1. O₄SeTe (Ima2, No. 46): r2SCAN+rVV10 crystal density 4.94 g/cm^3, energy relative to the most stable decomposition products -5 meV per atom, cohesive energy of the solid 3.72 eV per atom [expt.: O4SeTe (Cc): density = 4.927 g/cm³ (X-ray diffraction)]
2. dolomite-type B₂CaO₆Sn: DFT-r2SCAN crystal density 4.17 g/cm^3, energy relative to the most stable decomposition products -20 meV per atom, cohesive energy of the solid 6.08 eV per atom [expt.: density = 4.2 g/cm³ (nordenskiöldine)]
3. CsNa2BAs2 (I4/mmm), start: r²SCAN: GW (G0W0@r2SCAN) calculated energy gap 3.14 eV
4. CHg₂Ti₂ (P3̄m1, No. 164): DFT-PBEsol crystal density 10.78 g/cm^3, density of states at the Fermi energy 0.42 per eV per atom
5. Sr3Zn3Sb4 (I-43d): r2SCAN+rVV10 (remark: without LO-TO splitting) maximum zone-center phonon frequency (no LO-TO splitting) 179 1/cm
6. InOSc₃ (Pm3̄m, No. 221): DFT-r2SCAN electrical resistivity of a square nanowire 8 nm wide at 300 K (r2SCAN) 50.5 micro-ohm cm
7. Y2WO6 (P2/c): DFT-HSE06 magnetic moment 0.00 μB/atom
8. Li₂N₂OTi₂ (R3m, No. 160): DFT-r2SCAN magnetic moment 0.00 μB/atom
9. SrHI (P4/nmm): DFT-r2SCAN V/N 27.4 Å3/atom [expt.: volume = 26.91 Å³/atom (diffraction)]
10. Cl₁₄Po₃Zr₃ (P2, No. 3): HSE06+D3 calculated smallest direct band-gap energy Eg,dir 1.83 eV, crystal density 4.08 g/cm^3, energy relative to the most stable decomposition products 48 meV per atom
11. BaBiO₆SrTa (P2₁, No. 4), temperature: 300, carriers: holes, doping: 19: DFT-r2SCAN ion-clamped dielectric constant passed to AMSET 4.9, static dielectric constant εs (AMSET input) 50.8, effective polar-optical-phonon (POP) energy 59 meV, longitudinal elastic modulus (AMSET input) 170 GPa
12. Cu₄Se₄Sr (R3̄m, No. 166): DFT-r2SCAN crystal density 5.49 g/cm^3, energy relative to the most stable decomposition products 102 meV per atom, cohesive energy of the solid 3.63 eV per atom, density of states at the Fermi energy 0.60 per eV per atom